tetragonal RuSi (ruthenium monosilicide) (space group P4/nmm, #129) / HSE06 / computed VBM–CBM gap 0.0 eV [experiment: RuSi (P213): band gap = 0.26 eV (electrical transport)]
monoclinic Ge2BiSbSe5 (space group Cm, #8), +0.5% uniaxial deformation along [100] / evGW@r2SCAN / computed VBM–CBM gap 0.3 eV
Ba3P2O2Se6 (space group P-3m1) / HSE03 / computed VBM–CBM gap 1.8 eV
orthorhombic PtRhLu (space group Imma, #74) / HSE06 / computed VBM–CBM gap 0.0 eV
vacancy-ordered double perovskite cesium titanium(IV) bromide, fixed Cs2ZrBr6 cell / HSE06 / computed VBM–CBM gap 2.9 eV [experiment: unstrained Cs2TiBr6 (Fm-3m): optical gap = 1.88 eV (powder, indirect optical onset)]
orthorhombic Sn2CaTe3 (space group Immm, #71) / PBEsol0 / computed VBM–CBM gap 1.4 eV
tetragonal Cu2AgTi (space group I4/mmm, #139), fixed TiRhCu2 cell / OFR2 / computed VBM–CBM gap 0.0 eV
rhombohedral BaCN2 (barium cyanamide) (space group R-3m, #166) / GW (G0W0 from r2SCAN) / computed VBM–CBM gap 4.7 eV
tetragonal B2PAs (space group I-42d, #122), +1.6% (100) biaxial strain, out-of-plane dimension fixed / GFN1-xTB (tight binding) / computed VBM–CBM gap 1.5 eV
antifluorite magnesium silicide, +2% (111) biaxial strain, out-of-plane dimension fixed / r2SCAN0 / computed VBM–CBM gap 1.3 eV [experiment: unstrained Mg2Si (Fm-3m): band gap = 0.77 eV (extrapolated to 0 K)]
Ag2SnGeTe4 (space group Fmm2) / SCAN+rVV10 / computed VBM–CBM gap 0.0 eV
rhombohedral ordered GaP0.4As0.2Sb0.4 (space group R3m, #160) / optB86b-vdW / computed VBM–CBM gap 0.0 eV